* In2GeSe in I-42d, No. 122: r2SCAN+rVV10 formation energy -0.31 eV/atom
* Ca2RhCu3 in R-3m: r2SCAN meta-GGA incompressibility 90 GPa
* TiP-type HfP (10-10): r2SCAN meta-GGA surface energy γ 1.45 J m⁻²
* Ca3ScPd4 in Pmmm, No. 47: r2SCAN meta-GGA volumetric mass density 5.92 g/cc, energy above the lowest-energy combination of other phases 0 meV per atom, cohesive energy 4.07 eV/atom, density of states at the Fermi level 0.37 per eV per atom
* GdNi7O12 in Im-3, No. 204: r2SCAN meta-GGA (remark: the magnetic order is undecided) largest atomic magnetic moment 6.92 μB, spontaneous magnetization 0.00 T, unsigned degree of spin polarisation at E_F 91 %, FM stabilisation energy against the most favourable competing order 0.0 meV per magnetic atom
* chalcopyrite ZnGeP2 in I-42d, No. 122: HSE06 hybrid DFT calculated smallest valence-to-conduction band separation at the same k-point 2.01 eV, bandgap calculated with spin–orbit coupling (SOC) 1.86 eV [lab value: smallest direct gap 2.37 eV (chalcopyrite, 300 K, A transition, pseudodirect material), band gap 2.0 eV (single crystal, absorption edge and electroreflectance)]
* CaP in P-62m: r2SCAN meta-GGA average sound velocity v_m 4.27 km s⁻¹, maximum sound velocity over all directions 6.81 km s⁻¹, slowest speed of sound in any crystal direction 3.72 km s⁻¹, acoustic impedance Z (polycrystal) 16.0 MRayl, minimum lattice thermal conductivity at 300 K (Cahill model) 0.84 W m⁻¹ K⁻¹
* BaLaInO4 (100) in Pca2_1, No. 29: r2SCAN meta-GGA surface energy γ 0.68 J m⁻²
* Nb3C2 in R-3m, spin-orbit: if heavy: r2SCAN meta-GGA electrical resistivity due to phonon scattering at 300 K in the direction of highest conductivity (r²SCAN plus any spin-orbit coupling correction) 13.93 μΩ cm, resistivity anisotropy ρ_max/ρ_min (r2SCAN, with any spin-orbit correction) 1.38, electrical resistivity due to phonon scattering at 77 K in the Ziman approximation, using r2SCAN with any correction for spin-orbit interaction 1.47 μΩ cm, (1/ρ)(dρ/dT) of the phonon-limited resistivity at 300 K in r2SCAN with any SOC correction 0.451 % per K, electron Drude lifetime τ_D at T = 300 K from r2SCAN, with spin–orbit correction if any 10.8 fs, unscreened free-carrier plasma energy (r2SCAN meta-GGA, any SOC correction included) 5.14 eV
* KSrVO4 in Pnma: r2SCAN meta-GGA volume 15.4 Å³/atom [lab value: volume 15.30 Å³/atom (diffraction)]
* ScFe4Ga4Al4 (111) in I4/mmm, No. 139: r2SCAN meta-GGA surface energy γ 1.61 J m⁻²
* ZnS in P6_222, No. 180: strained cells' levels (r2SCAN, without spin-orbit coupling) deformation potential constant E_1 for electrons 8.0 eV
* Hf2Pd in I4/mmm, No. 139: r2SCAN+rVV10 spin polarization of the current (negative for minority spin) 0.00 %, root-mean-square Fermi speed ⟨v_F²⟩^(1/2) 5.54 10⁵ m/s, ħω_p (minimum over directions) 4.66 eV, ρλ product 12.0 10⁻¹⁶ Ω m², resistivity–mean free path product along the most favorable axis 11.8 10⁻¹⁶ Ω m², ρ × λ (worst-case axis) 12.4 10⁻¹⁶ Ω m²
* Hf2Sn in Pnma, (210) surface: r2SCAN meta-GGA electron work function 4.24 eV
* CaCdW2O8 in I-4: r2SCAN meta-GGA incompressibility 95 GPa
* calcite-type ScBO3 in R-3c, No. 167: full matrix elements in PBEsol, on HSE06's bands electron mobility calculated with full electron–phonon matrix elements 20 cm²/(V s)
* EuGe2-type CaSi2 in P-3m1, No. 164: phonons alone in r2SCAN, at 300 K electron MFP at 300 K (r²SCAN, incl. SOC correction if any) 19.0 nm, phonon-limited electrical resistivity at 300 K 23.41 μΩ cm [lab value: CaSi2 (6-layer polytype, R-3m): resistivity 63 μΩ cm (single crystal, 295 K)]
* Ti3NbO8 in P2/m, No. 10: r2SCAN meta-GGA (remark: the magnetic order is undecided) largest atomic magnetic moment 0.11 μB, spontaneous magnetization 0.05 T, unsigned degree of spin polarisation at E_F 64 %, FM stabilisation energy against the most favourable competing order 2 meV per magnetic atom
* ordered InSe0.75S0.25 (0001) in R3m, No. 160: r2SCAN+rVV10 surface energy γ 0.13 J m⁻²
* ScGaS3 in Cmc21: HSE06+D3 formation energy -1.41 eV/atom
* Li2In2GeS6 (11-1) in Cc, No. 9: r2SCAN+rVV10 (remark: may be polar) surface energy γ 0.53 J m⁻²
* ordered Cs0.6Na0.4Cl in Immm, No. 71: HSE06 hybrid DFT volume 32.6 Å³/atom
* CsLaHgTe3 in Cmcm, No. 63: r2SCAN+rVV10 shear modulus of elasticity 12 GPa, Young's modulus 30 GPa
* Pb3SnTe4 in P4/mmm: r2SCAN+rVV10 volumetric mass density 7.73 g/cc, energy above the lowest-energy combination of other phases 5 meV per atom, cohesive energy 3.28 eV/atom
* Ag2NiMnO4 (010) in P2/m, No. 10: r2SCAN+U (remark: may be polar) surface energy γ 1.20 J m⁻²
* AcIr2In2 in P4/nmm, No. 129: r2SCAN+rVV10 magnetic moment per atom 0.00 μB per atom
* NaCu3As2 in C2/m, No. 12: r2SCAN+rVV10 shear modulus of elasticity 29 GPa, Young's modulus 78 GPa
* orthorhombic Bi2Se3 in Pnma: AMSET without the carriers' screening of phonons (r2SCAN's bands fitted to HSE06's, with spin-orbit coupling) fraction of hole scattering due to polar phonons in the pure crystal at 900 K 92 %, thermoelectric power factor (PF) anisotropy ratio, best/worst axis, with hole doping optimized for the best axis (AMSET, T = 900 K) 4.3, AMSET best-axis power factor S²σ at optimal hole doping at 900 K 11.4 μW/(cm K²), σ (p = 10¹⁹ cm⁻³, 900 K, AMSET) 3 S/cm, AMSET carrier mobility at a p-type doping level of 10¹⁹ cm⁻³ and T = 900 K 2 cm²/(V s)
* orthorhombic GeS in Pnma, No. 62: r2SCAN+rVV10 lattice contribution to the thermal conductivity at 300 K, maximized over direction (Boltzmann equation, r2SCAN functional) 11.06 W m⁻¹ K⁻¹
* YRhGa3Ge in Cmcm, (111) surface: r2SCAN meta-GGA electron work function 3.86 eV
* α-Zn3(PO4)2 in C2/c: HSE06 hybrid DFT calculated smallest valence-to-conduction band separation at the same k-point 5.52 eV, volumetric mass density 3.69 g/cc, energy above the lowest-energy combination of other phases -41 meV per atom [lab value: density 3.83 g/cm³ (monoclinic)]
* kotoite-type Mg3(BO3)2: harmonic phonons in HSE06 (as a correction to r2SCAN's) 1D u_rms (O, 298 K, HSE06) 0.071 Å, phonon band centre ω_av of O at the HSE06 level 524 cm⁻¹